DFT results

CaLuNO (Pmma, no. 51) / r²SCAN+D4 (remark: without LO-TO splitting) / maximum zone-center phonon frequency (no LO-TO splitting) 561 cm-1
PbGe$_3$ (R-3m, no. 166) / MACE-MPA-0 (machine-learned potential) (remark: without LO-TO splitting) / maximum zone-center phonon frequency (no LO-TO splitting) 248 cm-1
K$_2$Li$_2$ThO$_4$ (C2/m, no. 12) / hybrid DFT (HSE06) (remark: without LO-TO splitting) / maximum zone-center phonon frequency (no LO-TO splitting) 581 cm-1
AlB2N2P (I-4m2) / DFT-PBEsol (remark: without LO-TO splitting) / maximum zone-center phonon frequency (no LO-TO splitting) 937 cm-1
RbNaCdF$_6$ (P312, no. 149), +4.5% shear strain between [11-20] and [0001] / DFT-PBEsol (remark: without LO-TO splitting) / maximum zone-center phonon frequency (no LO-TO splitting) 448 cm-1
tantalum(IV) sulfide (TaS$_2$) (P-3m1, no. 164), on the lattice of TaSe2 / HSE06+D3(BJ) (remark: without LO-TO splitting) / maximum zone-center phonon frequency (no LO-TO splitting) 380 cm-1; vs measured: unstrained TaS2 (2H, P63/mmc): highest zone-centre phonon = 400 cm⁻¹ (Raman spectroscopy)
Hg$_2$Br$_3$I (Cm, no. 8), at 1 GPa / HSE06+D3 (remark: without LO-TO splitting) / maximum zone-center phonon frequency (no LO-TO splitting) 243 cm-1
AgRu$_7$ (P4/mmm, no. 123), on the lattice of AgCu7 / DFT-PBEsol (remark: without LO-TO splitting) / maximum zone-center phonon frequency (no LO-TO splitting) 333 cm-1
Cs$_2$SnBrI$_3$ (Immm, no. 71) / DFT (r2SCAN) (remark: without LO-TO splitting) / maximum zone-center phonon frequency (no LO-TO splitting) 88 cm-1
HgZn$_8$ (I4/mmm, no. 139) / hybrid DFT (HSE06) (remark: without LO-TO splitting) / maximum zone-center phonon frequency (no LO-TO splitting) 151 cm-1
Ti$_2$MoS$_5$Se (P3m1, no. 156) / rVV10 (remark: without LO-TO splitting) / maximum zone-center phonon frequency (no LO-TO splitting) 379 cm-1
InGeS (R-3m) / DFT (LDA) (remark: without LO-TO splitting) / maximum zone-center phonon frequency (no LO-TO splitting) 291 cm-1
Ga (R-3m) / PET-OMat-S (machine-learned potential) (remark: without LO-TO splitting) / maximum zone-center phonon frequency (no LO-TO splitting) 249 cm-1; vs measured: Ga (Cmce): highest zone-centre phonon = 246 cm⁻¹ (Raman scattering)
GaIn<sub>2</sub>Zr (I4/mmm, No. 139) / hybrid DFT (HSE06) (remark: without LO-TO splitting) / maximum zone-center phonon frequency (no LO-TO splitting) 194 cm-1
InSnTe$_3$ (P-31m, no. 162) / HSE06+D3(BJ) (remark: without LO-TO splitting) / maximum zone-center phonon frequency (no LO-TO splitting) 217 cm-1
Ti$_2$Ge$_5$C$_7$ (R3m, no. 160), -2.4% biaxial strain in the (0001) plane / DFT (r2SCAN) (remark: without LO-TO splitting) / maximum zone-center phonon frequency (no LO-TO splitting) 797 cm-1
Cs2SnTeO6 (R3) / DFT (r2SCAN) (remark: without LO-TO splitting) / maximum zone-center phonon frequency (no LO-TO splitting) 668 cm-1
Y$_5$Ge$_2$O$_{12}$ (C2/m, no. 12) / DFT (r2SCAN) (remark: without LO-TO splitting) / maximum zone-center phonon frequency (no LO-TO splitting) 684 cm-1
Hf$_4$InGeN$_2$ (P-6m2, no. 187) / DFT-PBEsol (remark: without LO-TO splitting) / maximum zone-center phonon frequency (no LO-TO splitting) 545 cm-1
BeZnS2 (Pmc21) / vdW-DF3-opt1 (remark: without LO-TO splitting) / maximum zone-center phonon frequency (no LO-TO splitting) 580 cm-1
BeCdZn$_2$S$_4$ (R3m, no. 160), -1.5% biaxial strain in the (0001) plane / DFT-PBEsol (remark: without LO-TO splitting) / maximum zone-center phonon frequency (no LO-TO splitting) 601 cm-1
CH2N4 (P1) / rVV10 (remark: without LO-TO splitting) / maximum zone-center phonon frequency (no LO-TO splitting) 3210 cm-1
Y$_4$In$_3$GaSe$_2$ (Pm, no. 6), +2.4% uniaxial strain along [010], other dimensions held / DFT (r2SCAN) (remark: without LO-TO splitting) / maximum zone-center phonon frequency (no LO-TO splitting) 217 cm-1
Pb$_3$SnTe$_4$ (C2/m, no. 12) / PET-MAD-S 1.6 (machine-learned potential) (remark: without LO-TO splitting) / maximum zone-center phonon frequency (no LO-TO splitting) 106 cm-1; vs measured: Sn0.25Pb0.75Te (alloy, Fm-3m): highest zone-centre phonon = 35.7 cm⁻¹ (film, 300 K, infrared reflectivity)